formula & space group & method & cell volume per atom [Å3/atom] & expt. \\
\hline
tetragonal RbCuF4 & No. 84 & PBE0 & 28.5 & - \\
tetragonal Cs3(N3)Se & No. 113 & DFT (r2SCAN) & 34.4 & - \\
orthorhombic magnesium metasilicate & No. 62 & DFT (PBE) & 8.4 & volume 8.13 Å³/atom (diffraction) \\
rhombohedral KLi2DyI6 & No. 146 & r2SCAN+rVV10 & 37.1 & - \\
orthorhombic K2PdTe2 & No. 71 & DFT (r2SCAN) & 32.8 & - \\
layered cesium antimony iodide & - & DFT (PBE) & 49.6 & volume 45.73 Å³/atom (diffraction) \\
trigonal SrAc2ThO6 & No. 164 & DFT (r2SCAN) & 17.2 & - \\
orthorhombic Ag2BaTiSe4 & No. 23 & DFT (PBE) & 27.8 & - \\